At the EAM (force field) level, Au3Cu (space group Pmmn) (+1.6% biaxial strain in the (001) plane, other dimensions held) shows an energy relative to the unstrained structure of 8.974 meV atom⁻¹ and a direction-averaged in-plane stress σip (positive for tension) of 5.558 GPa.

At the r²SCAN level, Zn2Ag3F7 (space group I4/mmm, no. 139) (at p = 16 GPa) shows an onset of the high-absorption region (α ≥ 10/μm) of 4.739 eV, a reflectance at 589 nm of 7.283 %, a refractive index at 589 nm of 1.739, a k (589 nm) of 0.001, a refractive index at 193 nm of 1.718 and a k (193 nm) of 0.399.

At the HISS level, AgPt4Y (space group F-43m, no. 216) (with the lattice vectors of CaPt4Ag) shows a calculated bandgap energy of 0.0 eV.

According to r²SCAN+rVV10, Sc6O (space group P-31m) (-3.6% biaxial strain in the (0001) plane, other dimensions held) has an average DOS within approximately ±0.2 eV of the Fermi level of 1.396 states/eV per atom.

According to r²SCAN, ordered In0.8Al0.2P0.6Sb0.4 (space group Imm2, no. 44) has a me* of 0.06 m0.

According to r²SCAN, Cs2Li2ZrSe4 (space group C222) has a ΔEf of -1.6 eV per atom.

At the PBEsol+DMFT level, MnCo (space group Pm-3m) shows a max. long-lived d moment (PM state) of 3.136 Bohr magnetons and a largest instantaneous d-shell magnetic moment of 3.390 Bohr magnetons.

At the HSE level, CdCu2SiS2Se2 (space group C2, no. 5) shows a calculated bandgap energy of 1.9 eV.

At the v2-sregTM level, TiBr2Cl (space group Amm2, no. 38) (+1% (100) biaxial strain) shows a calculated bandgap energy of 0.4 eV.

At the HISS level, Al2CoPd2MnTi2 (space group P-4m2, no. 115) shows an average DOS within approximately ±0.2 eV of the Fermi level of 0.157 states/eV per atom and a spin polarisation near the Fermi level of 67.75 %.

At the SevenNet-0 (machine-learned potential) level, D022 Pt3V (space group I4/mmm, no. 139) ([001] axis strained uniaxially by -1%) shows an atomic volume of 15 Å³ per atom. In experiments on unstrained Pt3V (I4/mmm), the volume is 14.58 Å³/atom (diffraction).

At the HSE level, BaCoGa6 (space group P4/mmm) (at 15 GPa) shows a calculated bandgap energy of 0.0 eV.